Computed values

- trigonal CuO6SrTe (#163), under biaxial strain of +0.8% in the (0001) plane: r2SCAN lattice parameter a 5.142 Å, cell parameter along the c axis 10.75 Å, density 5.056 g/cc, average nearest-neighbour interatomic distance 1.995 Å, smallest first-neighbour distance of tellurium 1.924 Å, largest Te–ligand distance in the first coordination shell 1.924 Å
- hexagonal cesium trichlorocobaltate(II) (#194), under biaxial strain of +2.25% in the (0001) plane: r2SCAN lattice parameter a 7.412 Å, cell parameter along the c axis 5.922 Å, density 3.515 g/cc, average nearest-neighbour interatomic distance 2.691 Å, smallest first-neighbour distance of cobalt 2.436 Å, largest Co–ligand distance in the first coordination shell 2.436 Å [measured: unstrained CsCoCl3 (P63/mmc): a = 7.202, c = 6.032 Å (diffraction)]
- triclinic C10H16N2O2 (#2), under 0.5 GPa: r²SCAN+D3(BJ) lattice parameter a 5.420 Å, cell length b 6.697 Å, cell parameter along the c axis 6.986 Å, density 1.414 g/cc, average nearest-neighbour interatomic distance 1.089 Å, smallest first-neighbour distance of carbon 1.082 Å [measured: C10H16N2O2 (P-1): a = 5.706, b = 6.76, c = 7.077 Å (single crystal, 150 K, single-crystal X-ray diffraction, on the paper's own axes)]
- triclinic Cl2PtS (#2), under biaxial strain of -2.4% in the (100) plane: r²SCAN+rVV10 lattice parameter a 4.133 Å, cell length b 6.355 Å, cell parameter along the c axis 7.311 Å, density 5.533 g/cc, average nearest-neighbour interatomic distance 2.193 Å, smallest first-neighbour distance of chlorine 2.074 Å
- Al5Ga3N8 (C222), +1.5% uniaxial strain along [100]: HSE06 lattice parameter a 5.887 Å, cell length b 8.156 Å, cell parameter along the c axis 5.813 Å, density 5.427 g/cc, average nearest-neighbour interatomic distance 2.018 Å, smallest first-neighbour distance of gallium 2.064 Å
- tetragonal HfInPd2 (#123), under biaxial strain of +0.8% in the (001) plane: r2SCAN lattice parameter a 3.393 Å, cell parameter along the c axis 6.331 Å, density 11.53 g/cc, average nearest-neighbour interatomic distance 2.840 Å, smallest first-neighbour distance of palladium 2.803 Å, largest Pd–ligand distance in the first coordination shell 2.950 Å
- triclinic Ni3Pd8Pt (#1), uniaxial strain ε = +0.8% along [100]: PBEsol lattice parameter a 5.259 Å, cell length b 5.389 Å, cell parameter along the c axis 6.853 Å, density 12.28 g/cc, average nearest-neighbour interatomic distance 2.597 Å, smallest first-neighbour distance of platinum 2.575 Å
- monoclinic Co7Ge4Ni (#12): PBEsol lattice parameter a 11.42 Å, cell length b 3.700 Å, cell parameter along the c axis 7.401 Å, density 9.482 g/cc, average nearest-neighbour interatomic distance 2.369 Å, lattice parameter β (conventional cell) 121.5 deg
- monoclinic C7H5IO2 (#4), under 1.5 GPa: r²SCAN+D3(BJ) lattice parameter a 3.849 Å, cell length b 5.766 Å, cell parameter along the c axis 14.46 Å, density 2.566 g/cc, average nearest-neighbour interatomic distance 1.199 Å, smallest first-neighbour distance of hydrogen 1.007 Å
- triclinic C3H6N8O6 (#2), under 1 GPa: r²SCAN+D3(BJ) lattice parameter a 6.170 Å, cell length b 7.268 Å, density 1.946 g/cc, average nearest-neighbour interatomic distance 1.161 Å, smallest first-neighbour distance of carbon 1.077 Å, largest C–ligand distance in the first coordination shell 1.418 Å [measured: C3H6N8O6 (P-1): a = 6.401, b = 7.644, c = 10.107 Å (single crystal, 298 K, single-crystal X-ray diffraction, on the paper's own axes)]
- orthorhombic F5HHfK2 (#38), under 4 GPa: HSE06 lattice parameter a 3.310 Å, cell length b 10.89 Å, cell parameter along the c axis 6.349 Å, density 5.117 g/cc, average nearest-neighbour interatomic distance 2.192 Å, smallest first-neighbour distance of fluorine 2.055 Å
- α-CTa2 (P-3m1), at 2.5 GPa: r2SCAN lattice parameter a 3.104 Å, cell parameter along the c axis 4.933 Å, density 15.09 g/cc, average nearest-neighbour interatomic distance 2.186 Å, smallest first-neighbour distance of tantalum 2.186 Å, largest Ta–ligand distance in the first coordination shell 2.186 Å [measured: CTa2 (P-3m1) at ambient pressure: density 15 g/cm³; CTa2 (β, hexagonal, P-3m1) at ambient pressure: a = 3.103, c = 4.938 Å]